Computed values

monoclinic Sr<sub>2</sub>GaGeN (space group P2<sub>1</sub>/m)
functional: DFT (r2SCAN)
atomic volume: 23.4 Å³/atom

orthorhombic ordered Cd<sub>0.25</sub>Zn<sub>0.75</sub>Se (space group Amm2)
functional: r2SCAN+rVV10
atomic volume: 23.9 Å³/atom

monoclinic NiP<sub>2</sub>
functional: DFT (r2SCAN)
atomic volume: 14.7 Å³/atom
lab value: volume = 14.50 Å³/atom (diffraction)

trigonal ZnGeTeO<sub>6</sub> (space group P312)
functional: DFT (r2SCAN)
atomic volume: 10.8 Å³/atom

Ag6RuF12 (space group R-3, #148)
functional: DFT (r2SCAN)
atomic volume: 15.1 Å³/atom